First-principles data

Compound  Symmetry  Theory  Remark  Result  measured
Ni8Ir  I4/mmm  DFT (r2SCAN)  -  imaginary part of the interband dielectric function at 3 eV 12; imaginary part of the interband dielectric function at 5 eV 4.5  -
BaAg5Cd  I-4m2  DFT (r2SCAN)  -  plasma frequency ω_p 4.84 eV; root-mean-square Fermi velocity 6.36 ×10⁵ m/s; ρ_0 × λ 15.5 ×10⁻¹⁶ Ω m²; lowest plasma frequency ω_p 4.06 eV; maximum Drude plasma frequency 5.19 eV; best-axis ρλ 13.9 ×10⁻¹⁶ Ω m²  -
Na2DyYS4  P2/m  DFT (r2SCAN)  -  effective hole mass parallel to a 0.85 mₑ; effective hole mass parallel to b 0.86 mₑ; hole effective mass m_h* normal to the (001) plane 2.2 mₑ  -
Ba2CdSe3  Pnma  r2SCAN+rVV10  -  V/N 31.0 Å^3/atom  volume = 30.79 Å³/atom (diffraction)
BiF3 (bismuth fluoride)  Pnma  DFT (r2SCAN)  -  average Bi Bader charge 2.31 e; average F Bader charge -0.77 e  -
Sc6Ge2AsTe3  C2/m  DFT (r2SCAN)  metallic, and in good metals electrons carry most of the heat  Pugh's ductility index (B/G) 1.52; compressional wave velocity 5.20 km/s; shear wave velocity 3.08 km/s; Debye sound velocity v_D 3.41 km/s; θ_D 356 K; theoretical minimum κ_L 0.78 W/(m K)  -
CsPuVI6  P312  r2SCAN+U  -  average Cs Bader charge 0.86 e; average Pu Bader charge 1.80 e; average V Bader charge 1.25 e; average I Bader charge -0.65 e  -
Ce3AgSiS7  P63  hybrid DFT (HSE06)  -  calculated bandgap energy 2.73 eV  -
YMn6Ga2Sn4  P6/mmm  DFT (r2SCAN)  -  DOS at the Fermi level (SOC included) 0.44 per eV per atom  -
Tl2Cu2Hf3Se8  C2/m  r2SCAN+rVV10  -  E above hull 0.0 meV/atom; cohesive energy 4.75 eV atom⁻¹; volumetric mass density 7.86 g/cm^3; formation energy per atom including spin-orbit coupling -1.087 eV atom⁻¹  -
KCa2Ta3O10  P4/mmm  DFT (r2SCAN)  -  distance between the nearest tantalum and oxygen atoms 1.78 Å; distance between the nearest calcium and oxygen atoms 2.49 Å; distance between the nearest potassium and oxygen atoms 3.13 Å  -
YAu3Si2  C2/m  DFT (r2SCAN)  elastically unstable  volumetric mass density 10.8 g/cm^3  -